C4H5NO3 (P212121): theory against experiment

### Volume
| source | value | notes |
|---|---|---|
| expt. | 9.60 Å³/atom | 295 K, diffraction |
| expt. | 9.41 Å³/atom | 133 K, diffraction |
| r²SCAN+D3(BJ) | 9.005 Å³/atom | calculated |
| r²SCAN+rVV10 | 8.84 Å³/atom | calculated |
| HSE06+D3 | 9.25 Å³/atom | calculated |
| SevenNet-0+D3(BJ) (machine-learned potential) | 9.077 Å³/atom | calculated |
| rVV10 | 9.069 Å³/atom | calculated |